With r²SCAN+rVV10, we obtain for HgTiO2 (Pmmn) a volume of 15.9 Å³/atom.
With r2SCAN, we obtain for Li2Mg2HfSe5 (C2/m) a volume of 20.4 Å³/atom.
With r²SCAN+rVV10, we obtain for Zn(NH3)CN2 (Cc) a volume of 11.5 Å³/atom.
Calculations on Li3RhHg4 (Im-3m) with r2SCAN yield a volume of 17.0 Å³/atom.
Calculations on Li7SbS6 (R3) with r2SCAN yield a volume of 18.9 Å³/atom.
Calculations on SrCaBeN2 (P4/mmm) with r2SCAN yield a volume of 15.9 Å³/atom.
With r2SCAN, we obtain for SrCd2Si2 (I4/mmm) a volume of 22.5 Å³/atom.
With r2SCAN, we obtain for LaIn2Sn (P4/mmm) a volume of 27.4 Å³/atom.
With r2SCAN, we obtain for AcGaTeO6 (P312) a volume of 14.0 Å³/atom.
With r2SCAN, we obtain for Sr3Hf3O6(BO3)2 (P-62m) a volume of 13.5 Å³/atom.
Calculations on YCCl (C2/m) with r²SCAN+rVV10 yield a volume of 19.7 Å³/atom.
With r2SCAN, we obtain for Lu7Y2Pd5Cu2 (P4mm) a volume of 21.5 Å³/atom.
Calculations on HI (P2_13) with r²SCAN+rVV10 yield a volume of 29.3 Å³/atom. As measured, HI (C2/c) has a volume of 28.91 Å³/atom (diffraction).
With rev-vdW-DF2, we obtain for NbMoTe4 (Pm) a volume of 25.7 Å³/atom.
With r²SCAN+rVV10, we obtain for CsTlTeO3 (P2_1/c) a volume of 23.1 Å³/atom.
Calculations on Cs2AgAuS2 (C2/m) with r²SCAN+rVV10 yield a volume of 32.0 Å³/atom.
Calculations on Mn2NH (P4/mmm) with r2SCAN yield a volume of 8.6 Å³/atom.
With r²SCAN+rVV10, we obtain for AgZn2GaTe4 (Pmn2_1) a volume of 29.1 Å³/atom.
Calculations on SbTeI (C2/m) with r²SCAN+rVV10 yield a volume of 35.7 Å³/atom. As measured, it has a volume of 34.63 Å³/atom (diffraction).
With r²SCAN+D4, we obtain for AsTeI (P2_1/m) a volume of 33.4 Å³/atom.
Calculations on Pt2InAl (I4/mcm) with PBE yield a volume of 17.0 Å³/atom.
Calculations on CuTe (Cmcm) with r2SCAN yield a volume of 24.5 Å³/atom. In experiments on CuTe (Pmmn), the volume is 21.37 Å³/atom (diffraction).
Calculations on Na2LiAuTe2 (Ibam) with r²SCAN+rVV10 yield a volume of 28.3 Å³/atom.
Calculations on Cd2SnSiP4 (I-4) with r²SCAN+rVV10 yield a volume of 23.1 Å³/atom.